DFT results

Calculations on BaAl$_{2}$TiO$_{6}$ in P2$_{1}$/c (P = 2.5 GPa) with r²SCAN yield a volume of 12.3 Å³/atom.

Calculations on FeCoNi2 in I4/mmm (-2.4% biaxial strain in the (001) plane) with optPBE-vdW yield a volume of 10.9 Å³/atom.

Calculations on Na$_{2}$SeO$_{4}$ (sodium selenate) in Cmcm (ε_[010] = -1.5%, uniaxial) with PBEsol yield a volume of 13.9 Å³/atom. Experiment gives unstrained Na2SeO4 (Fddd) a volume of 13.94 Å³/atom (diffraction).

With HISS, we obtain for Zr$_{6}$CrSb$_{2}$ in P-62m (ε_[1-100] = -1%, uniaxial) a volume of 21.3 Å³/atom.